1. Fe$_{3}$AlNi$_{2}$ [No. 156]: PET-OMat-S (machine-learned potential) (remark: without LO-TO splitting) highest Γ-point phonon frequency 377 1/cm
2. LiO [P42/mnm]: MS2 atomic volume 9.6 Å³/atom [observed: LiO (P63/mmc): volume 8.37 Å³/atom (diffraction)]
3. MnCo$_{3}$ [No. 166], keeping the RuCo$_{3}$ lattice: HISS computed bandgap 0.00 eV
4. Sc$_{3}$SnTe$_{2}$ [No. 71]: rev-vdW-DF2 mean density of states in a window of roughly ±0.2 eV centred on E$_{F}$ 0.442 states/eV per atom